Computed values

| Compound | Symmetry | System | Theory | Remark | Result | experiment |
|---|---|---|---|---|---|---|
| beta-hafnium molybdate | - | (001) plane strained biaxially by +1% | HSE | - | lattice constant a 11.45 Å; lattice constant b 8.094 Å; lattice constant c 7.456 Å; density 5.713 g/cm³; mean distance to the nearest neighbour 1.817 Å; shortest distance from Hf to its first shell of neighbours 2.134 Å | HfMo2O8 (C2/c): a = 11.414, b = 7.91, c = 7.439 Å (powder X-ray diffraction, on the paper's own axes) |
| YAl3C3 | P63/mmc, No. 194 | - | r²SCAN | - | volume 12.5 Å³ per atom | - |
| LuAP | Pmc21, No. 26 | - | HSE | - | calculated smallest direct gap 5.983 eV | - |
| HfTiTe4 | I-4m2, No. 119 | - | LDA | - | density of states within about 0.4 eV of the Fermi level 0.639 states/eV per atom | - |
| Mg2Cd3Se5 | R-3m, No. 166 | at the lattice parameters of Mg2Cd3S5 | GGA-PBEsol | - | calculated smallest direct gap 0.721 eV | - |
| Ba2CaSb2 | P-3m1, No. 164 | - | HSE | doubtful: it includes the strain energy of another functional's geometry | energy of formation -1.10 eV per atom | - |
| Au3NbTe4 | P-43m, No. 215 | (110) plane strained biaxially by -2% | TM | - | energy relative to the unstrained cell 4.876 meV/atom; mean in-plane stress, positive in tension -1.304 GPa | - |
| YAl2GaN4 | Pmm2, No. 25 | - | HSE | - | lowest optical phonon at the zone centre (negative if imaginary) 131.3 cm⁻¹ | - |
| Ir2AlSi | Fm-3m | - | TM | - | volume 13.2 Å³ per atom | - |
| Li7O2Cl3 | I4/mmm, No. 139 | - | r²SCAN | without LO-TO splitting | top optical phonon 610 cm⁻¹ | - |
| dicobalt boride | I4/mcm, No. 140 | under biaxial strain of +1.6% in the (001) plane, other dimensions fixed | GGA-PBEsol | without LO-TO splitting | top optical phonon 488 cm⁻¹ | - |
| Sr2AgGa | P4/mmm | - | LDA | - | energy of formation -0.30 eV per atom | - |